formula	symmetry	case	functional	cell volume per atom [Å³/atom]	measured
Zn2TeS	Cm	-	DFT (r2SCAN)	24	-
CuBiO2	P3m1	at 4 GPa	PBE+D3	16	-
stannite Cu2HgGeS4	-	-	DFT (r2SCAN)	20	volume 19.84 Å³/atom (diffraction)
Y2HfNbO7	Cm, #8	-	DFT (r2SCAN)	14	-
Ti5Ge3	P6_3/mcm, #193	uniaxial strain ∥ [0001]: +3%	DFT-PBEsol	16	unstrained Ti5Ge3 (P63/mcm): volume 16.06 Å³/atom (diffraction)
cubic Ba2BiTaO6	Fm-3m, #225	-	MACE-MPA-0 (machine-learned potential)	16	-
B3As3N8	Pm, #6	-	DFT-PBE	10	-
cubic Na2S	-	(001)-plane biaxial strain: +0.5%	PET-OMat-S+D3(BJ) (machine-learned potential)	22	unstrained Na2S (Fm-3m): volume 23.39 Å³/atom (diffraction)
Co4GeBi	P-6m2, #187	-	SevenNet-0 (machine-learned potential)	14	-
LaLuAl2O6	P4/mmm	-	DFT-PBE	10	-
NbTi2MoN4	P4/mmm, #123	P = 2 GPa	PET-OMat-S (machine-learned potential)	10	-
ordered Hf0.25Zr0.75O2	P-42m, #111	-	DFT-PBEsol	11	-